Calculated properties

compound; symmetry; system; functional; remark; result; lab value
tetragonal Nb2Cr2CN; P4mm, #99; -; DFT-PBE; -; density of states within about 0.2 eV of the Fermi level 0.426 states/eV per atom; -
orthorhombic In5GaAl2P8; Fmm2, #42; -; revPBE+D3(BJ); -; hole mass (harmonic mean over directions) 0.226 m_e; -
orthorhombic Mo5B2Si; Fmmm, #69; C_B defect, 1 in 8; DFT-PBEsol; -; "lattice constant a 8.507 Å; lattice constant b 8.480 Å; lattice constant c 10.95 Å; mean distance from the doped site to its 9 nearest neighbours 2.313 Å; change in volume per atom -0.350 %"; -
rhombohedral Mo3WS4Se4; R3m, #160; P_Se defect (next to 3 Mo), 1 in 8; SevenNet-l3i5+D3(BJ) (machine-learned potential); -; substitution energy 0.55 eV; -
trigonal Al2AsBi; P3m1, #156; (11-20)-oriented surface, 10.7 Å film; DFT-PBE; -; electron affinity 3.79 eV; -
trigonal In2PAs; P3m1, #156; -; r2SCAN+rVV10; -; "shear modulus (Hill average) 30.57 GPa; Young's modulus (Hill average) 79.28 GPa; elastic constant C11 109.2 GPa; elastic constant C12 48.24 GPa; elastic constant C13 35.52 GPa; elastic constant C33 128.2 GPa"; -
triclinic ScInSiGeO7; P1, #1; O_i⁰ defect, 33-atom cell, from the pure elements; DFT (LDA); doubtful: it includes the strain energy of another functional's geometry; defect formation energy 0.63 eV; -
GeSiN2O; Cc; (010) surface, 11.2 Å film; HSE06@PBE; -; ionization energy 7.50 eV; -
monoclinic In3Al3As2Sb4; Cm, #8; -; DFT-PBE; -; mean distance from As to its 4 nearest neighbours 2.631 Å; -
zinc-blende AlAs; F-43m; (110) surface, 10.0 Å film; DFT (r2SCAN); -; surface energy 0.87 J/m2; -
hexagonal K5AuP2; P63/mmc, #194; -; DFT-PBEsol; -; "density 2.990 g/cm³; mean distance to the nearest neighbour 2.906 Å; lattice constant a 5.597 Å; lattice constant c 18.60 Å; mean distance from P to its nearest neighbour 2.386 Å"; a = 5.636 Å (single crystal, single-crystal X-ray diffraction)
rhombohedral InGaAl2Sb4; R3m, #160; -; DFT-PBEsol; -; elastic constant C44 23.20 GPa; -
rhombohedral Co3Ge2SeS; R3m, #160; -; PET-OMat-S (machine-learned potential); -; energy of formation -0.19 eV/atom; -
tetragonal Sn3Si; P-4m2, #115; V_Si⁰ defect, 32-atom cell; DFT-PBE; -; "mean outward shift of the defect site's first shell of neighbours -0.399 Å; largest shift of a host atom 0.458 Å"; -
tetragonal Hf2TiC3; I4/mmm, #139; -; r2SCAN+rVV10; -; volume 11.7 Å³/atom; -
stishovite (SiO2); P42/mnm; N substituting for O, under +1% of biaxial strain in the (001) plane, 6.25% N; DFT-PBEsol; -; "lattice constant a 4.236 Å; lattice constant c 2.679 Å; mean distance from the doped site to its 3 nearest neighbours 1.809 Å; change in volume per atom 0.519 %"; -
Ta3Nb2C5; C2/m; -; rev-vdW-DF2; -; density of states within about 0.4 eV of the Fermi level 0.341 states/eV per atom; -
RbTlO; P4/nmm; N substituting for O, 1 in 8; PBE0@PBE; doubtful; net spin moment of the cell 1 μB; -
B11 TiAg; -; (1 1 0)-oriented surface, 6.1 Å film; WC; -; calculated band gap 0.00 eV; -
rhombohedral GdYPt2Bi2; R3m, #160; Lu_Y defect, 1 in 4; MACE-MPA-0 (machine-learned potential); -; substitution energy 0.12 eV; -
tetragonal Al2PAs; P-4m2, #115; -; DFT (r2SCAN); -; "calculated widest gap near the Fermi level 1.573 eV; calculated gap between filled and empty levels 1.573 eV"; -
hexagonal HfMoN2; P-6m2, #187; -; DFT-PBE; doubtful: it includes the strain energy of another functional's geometry; energy of formation -0.87 eV/atom; -
β-NiAl; -; N_i⁰ defect, 32-atom cell, Al-rich; DFT-PBEsol; -; defect formation energy 1.55 eV; -
rutile-type ZrO2; P42/mnm; under +1% of biaxial strain in the (001) plane; DFT (r2SCAN); -; "calculated widest gap near the Fermi level 4.128 eV; calculated gap between filled and empty levels 4.128 eV"; unstrained ZrO2 (phase not stated): band gap = 5.7 eV (approximate)